How well do first-principles methods describe As2Te3 (C2/m)?

Volume. Calculations give 26.8 Å³/atom with LDA, 29.85 Å³/atom with RPBE+D3, 25.66 Å³/atom with PET-OMAD-S+D3(BJ) (machine-learned potential), 27.48 Å³/atom with SevenNet-l3i5+D3(BJ) (machine-learned potential), 27.49 Å³/atom with PBEsol+D3, 29.38 Å³/atom with r2SCAN+D4, 28.2 Å³/atom with vdW-DF-cx, 27.9 Å³/atom with PBE+D4, 26.58 Å³/atom with HSE06+D3, 26.85 Å³/atom with revPBE+D3(BJ), 29.2 Å³/atom with r2SCAN+rVV10, 28.23 Å³/atom with MACE-MPA-0+D3(BJ) (machine-learned potential), 27.45 Å³/atom with PBE+D3(BJ) and 26.66 Å³/atom with CHGNet 0.3.0+D3(BJ) (machine-learned potential). Experiment gives 28.45 Å³/atom (diffraction), 28.47 Å³/atom (diffraction) and 28.35 Å³/atom (300 K, diffraction).

Bulk modulus. Calculations give 35.09 GPa with PBE+D4, 35.03 GPa with PBE+D3(BJ), 26.17 GPa with MACE-MPA-0+D3(BJ) (machine-learned potential) and 24.82 GPa with r2SCAN+D4. Experiment gives 24 GPa (powder, high-pressure X-ray diffraction).

Highest zone-center phonon (calculated without LO-TO splitting). Calculations give 199.9 cm⁻¹ with PET-MAD-S 1.6+D3(BJ) (machine-learned potential), 190.2 cm⁻¹ with PBE+D3(BJ), 202.6 cm⁻¹ with r2SCAN+rVV10, 197.8 cm⁻¹ with PET-OMat-S+D3(BJ) (machine-learned potential), 195.2 cm⁻¹ with revPBE+D3(BJ), 193.5 cm⁻¹ with PET-OMAD-S+D3(BJ) (machine-learned potential) and 184.4 cm⁻¹ with SevenNet-l3i5+D3(BJ) (machine-learned potential). Measurements give 200 cm⁻¹ (alpha, monoclinic, powder, 300 K, Raman spectroscopy).